KNa2LiFe2Ti2Si8O24 (Cc): theory against experiment

Volume. Calculations give 11.61 Å³/atom with r2SCAN+U. Measurements give 11.53 Å³/atom (293 K, diffraction).